Calculated properties

crystal; symmetry; case; functional; result; measured
rhombohedral Cd1 S2 Se1 Zn2; R3m; -; HSE06; "unit-cell parameter a 3.980 Å; lattice constant c 29.82 Å; crystal density 4.702 g/cm³; avg. NN distance rNN 2.416 Å; closest atom–atom distance 2.348 Å"; -
triclinic F5 O1 Ti1 Tl3; P1; Zr_Ti, 1-in-4 replacement; HSE06; "unit-cell parameter a 6.151 Å; unit-cell parameter b 6.361 Å; lattice constant c 6.693 Å; average distance from the dopant site to its 6 nearest neighbors 2.042 Å; relative change in volume per atom 2.188 %"; -
Ce3TiSb5; P63/mcm; -; PBEsol; "unit-cell parameter a 9.191 Å; lattice constant c 6.138 Å"; a = 9.428, c = 6.232 Å (295 K, diffraction)
monoclinic intermetallic CoCu2Al4; C2/m; Ag_Cu, 1-in-10 replacement; r2SCAN; "unit-cell parameter a 8.400 Å; unit-cell parameter b 2.785 Å; lattice constant c 8.028 Å; average distance from the dopant site to its 12 nearest neighbors 2.741 Å; relative change in volume per atom 1.403 %"; -
triclinic MgPb2SnS4 (magnesium lead tin sulfide); P-1; -; r2SCAN; "unit-cell parameter a 4.049 Å; unit-cell parameter b 7.086 Å; lattice constant c 7.099 Å"; -
hexagonal intermetallic Pt2Sn3; P63/mmc; vanadium-for-Sn substitution (6-fold site), 5.56% V-doped; r2SCAN; "unit-cell parameter a 4.357 Å; lattice constant c 13.01 Å; average distance from the dopant site to its 6 nearest neighbors 2.886 Å; relative change in volume per atom -0.969 %"; -
tetragonal intermetallic Sc2Rh4ZnGa; P4/mmm; -; r2SCAN; "unit-cell parameter a 4.374 Å; lattice constant c 6.182 Å"; -
orthorhombic Zn3Sn2O7 (zinc tin oxide); Cmc21; Cd_Zn (site 2 of 2), 1-in-12 replacement; HSE06; "unit-cell parameter a 18.82 Å; unit-cell parameter b 5.339 Å; lattice constant c 5.347 Å; average distance from the dopant site to its 4 nearest neighbors 2.190 Å; relative change in volume per atom 0.964 %"; -
cubic intermetallic YbNi4Cd; F-43m; -; PBEsol; unit-cell parameter a 6.892 Å; a = 6.975 Å (single crystal, 295 K, powder XRD with Si standard)
hexagonal S1 Te1 Y2; P63/mmc; -; r2SCAN; "unit-cell parameter a 4.056 Å; lattice constant c 13.98 Å"; -
hexagonal tungsten carbide; -; -; r2SCAN; "unit-cell parameter a 2.917 Å; lattice constant c 2.840 Å; crystal density 15.54 g/cm³; avg. NN distance rNN 2.203 Å; average bond length from W to its 6 closest atoms 2.203 Å"; a = 2.894, c = 2.83 Å (hexagonal), density 15.6 g/cm³ (hexagonal)
monoclinic Al3 As8 B4 In1; Cm; P_As (site 7 of 8), 1-in-24 replacement; r2SCAN; "unit-cell parameter a 6.450 Å; unit-cell parameter b 3.724 Å; lattice constant c 25.08 Å; d_avg (doped site to nearest atom) 1.978 Å; relative change in volume per atom -0.556 %"; -